{"formula": "orthorhombic TiV2Si6 (titanium vanadium silicide)", "sg": "C222", "xc": "r²SCAN+SOC", "E_form [eV/atom]": -0.48}
{"formula": "orthorhombic SrPd2In5 intermetallic", "sg": "Immm", "xc": "r²SCAN", "volume [Å^3/atom]": 23.6}
{"formula": "orthorhombic Hg2Zn3S2Te3", "sg": "Imm2", "xc": "r²SCAN", "E_form [eV/atom]": -0.47}
{"formula": "Hf2RuNi", "sg": "P4/mmm", "xc": "PBEsol", "lowest zone-centre optic mode frequency (negative when imaginary) [1/cm]": 85.88, "ρ_ph(300 K) in the ab plane [μΩ-cm]": 40.89, "c-axis electron-phonon resistivity at room temperature [μΩ-cm]": 24.61, "electron-phonon interaction constant lambda": 0.937, "electron mean free path at room temperature [nm]": 4.930}
{"formula": "tetragonal ScRhIr2 intermetallic", "sg": "P4/mmm", "xc": "N12-SX", "volume [Å^3/atom]": 15.0}
{"formula": "orthorhombic Lu3NbN4 (lutetium niobium nitride)", "sg": "Cmmm", "case": "on the lattice of Sc3NbN4", "xc": "r²SCAN", "density of electronic states g(E) within roughly 0.2 eV on either side of the Fermi level [states/eV per atom]": 0.210}
{"formula": "Y2ScRh3Ni3In3", "sg": "Imm2", "case": "+0.5% biaxial strain in the (010) plane", "xc": "r²SCAN", "remark": "without LO-TO splitting", "highest optical phonon frequency at Γ [1/cm]": 232}
{"formula": "PdIn", "sg": "P63/mmc", "xc": "TM", "volume [Å^3/atom]": 19.9}
{"formula": "Mn2GeTe4", "sg": "I-42m", "xc": "PBEsol", "lowest zone-centre optic mode frequency (negative when imaginary) [1/cm]": 33.78}
{"formula": "rhombohedral BeHg3TeS3", "sg": "R3m", "case": "-1.6% uniaxial strain along [1-100]", "xc": "mBEEF", "volume [Å^3/atom]": 24.9}
{"formula": "trigonal ZrTi2Te6 (zirconium titanium telluride)", "sg": "P-31m", "xc": "r²SCAN+rVV10", "density of electronic states g(E) within roughly 0.2 eV on either side of the Fermi level [states/eV per atom]": 0.396, "modulus of rigidity (Hill average) [GPa]": 20.05, "isotropic Young's modulus in the Voigt–Reuss–Hill (VRH) scheme [GPa]": 49.19, "elastic stiffness coefficient c11 [GPa]": 78.30, "elastic stiffness coefficient c12 [GPa]": 19.16, "elastic stiffness coefficient c13 [GPa]": 14.12}
{"formula": "PdHgS2", "sg": "P3m1", "case": "on the lattice of PtHgS2", "xc": "WC", "computed direct band gap [eV]": 0.658}
{"formula": "Cs3RbBr4", "sg": "Cmmm", "case": "+2% uniaxial strain along [001]", "xc": "r²SCAN", "volume [Å^3/atom]": 47.4}
{"formula": "monoclinic InAl3Ga3P4Sb3", "sg": "Cm", "case": "-1.5% biaxial strain in the (001) plane", "xc": "HSE06", "volume [Å^3/atom]": 24.0}
{"formula": "hexagonal Sc2Y intermetallic", "sg": "P6/mmm", "xc": "r²SCAN", "basal-plane ρλ [10⁻¹⁶ Ω m²]": 13.10, "ρ_0λ along c [10⁻¹⁶ Ω m²]": 9.420}
{"formula": "double perovskite Ba2ScNbO6", "sg": "Fm-3m", "xc": "HISS", "computed E_g [eV]": 4.98}
{"formula": "rhombohedral SrCaPt3Zn intermetallic", "sg": "R3m", "case": "+1.5% uniaxial strain along [1-100]", "xc": "r²SCAN", "volume [Å^3/atom]": 19.2}
{"formula": "ZnAlPTe", "sg": "R3m", "xc": "PBEsol", "elastic Debye temperature θ_D [K]": 319.6}
{"formula": "orthorhombic Mo2RhAg intermetallic", "sg": "Pmmm", "xc": "PBEsol", "incompressibility [GPa]": 237}
{"formula": "CrB4", "sg": "Immm", "case": "-0.8% uniaxial strain along [100]", "xc": "LDA", "volume [Å^3/atom]": 7.1, "experiment": "unstrained CrB4 (Immm): volume = 7.45 Å³/atom (diffraction)"}
{"formula": "rhombohedral ordered Sr0.5Ca0.5", "sg": "R-3m", "xc": "LDA", "volume [Å^3/atom]": 42.9}
{"formula": "orthorhombic CsRbLi2I4 (cesium rubidium lithium iodide)", "sg": "Imm2", "case": "+1% biaxial strain in the (100) plane", "xc": "DSH", "computed E_g [eV]": 6.34}
{"formula": "orthorhombic Cd4SSeTe2", "sg": "Pmm2", "xc": "PET-MAD-S 1.6 (machine-learned potential)", "remark": "without LO-TO splitting", "highest optical phonon frequency at Γ [1/cm]": 194}
{"formula": "tetragonal CrRh4 intermetallic", "sg": "I4/m", "xc": "WC", "remark": "doubtful: it includes the strain energy of another functional's geometry", "E_form [eV/atom]": -0.06}